Calculated properties

Within PET-OMAD-S (machine-learned potential), GaP (gallium phosphide) is found to have a bulk modulus B<sub>0</sub> of 78 GPa. In the lab, it shows a bulk modulus of 88.7 GPa (zincblende). Within PET-OMat-S (machine-learned potential), ordered Ga<sub>0.8</sub>Al<sub>0.2</sub>As (I-4, #82) is found to have a bulk modulus B<sub>0</sub> of 61 GPa. ordered CaSe<sub>0.5</sub>S<sub>0.5</sub> (P4/mmm, #123) was studied in PET-MAD-S 1.6+D3(BJ) (machine-learned potential), where its bulk modulus B<sub>0</sub> equals 56 GPa. Co (cobalt) (Fm-3m, #225) was studied in DFT (LDA), where its bulk modulus B<sub>0</sub> equals 269 GPa. Experimentally, Co (Fm-3m) has a bulk modulus of 182 GPa (300 K). Sr2Pd4BiAsP2 (Amm2) was studied in SevenNet-0 (machine-learned potential), where its bulk modulus B<sub>0</sub> equals 78 GPa. Cu<sub>2</sub>CdTiS<sub>4</sub> (I-42m, #121) was studied in PET-OMat-S (machine-learned potential), where its bulk modulus B<sub>0</sub> equals 72 GPa. Within MACE-MPA-0+D3(BJ) (machine-learned potential), ordered Sr<sub>0.25</sub>Ca<sub>0.75</sub>O (C2/m, #12) is found to have a bulk modulus B<sub>0</sub> of 109 GPa. Ta<sub>2</sub>MoSi<sub>6</sub> (C222, #21) was studied in PET-MAD-S 1.6 (machine-learned potential), where its bulk modulus B<sub>0</sub> equals 180 GPa. Within PET-OMat-S (machine-learned potential), VMoCo<sub>3</sub>Ni (C2, #5) is found to have a bulk modulus B<sub>0</sub> of 210 GPa. In3Ga2P3As2 (R3m) was studied in DFT-PBEsol, where its bulk modulus B<sub>0</sub> equals 66 GPa. CdPb<sub>2</sub>Hg<sub>3</sub>S<sub>3</sub>Se<sub>3</sub> (P31m, #157) was studied in PET-OMat-S (machine-learned potential), where its bulk modulus B<sub>0</sub> equals 39 GPa. Within PBE+D3(BJ), Cd2AsBr (R3m) is found to have a bulk modulus B<sub>0</sub> of 29 GPa. Within MEAM (force field), MnCo (P4/mmm) is found to have a bulk modulus B<sub>0</sub> of 176 GPa. Within SevenNet-0 (machine-learned potential), Sc2TiSiO7 (Cm) is found to have a bulk modulus B<sub>0</sub> of 134 GPa. Within EAM (force field), Pt<sub>3</sub>Ag<sub>2</sub> (C2/m, #12) is found to have a bulk modulus B<sub>0</sub> of 230 GPa. Co6MoSi6 (P6/mmm) was studied in DFT-PBE, where its bulk modulus B<sub>0</sub> equals 219 GPa.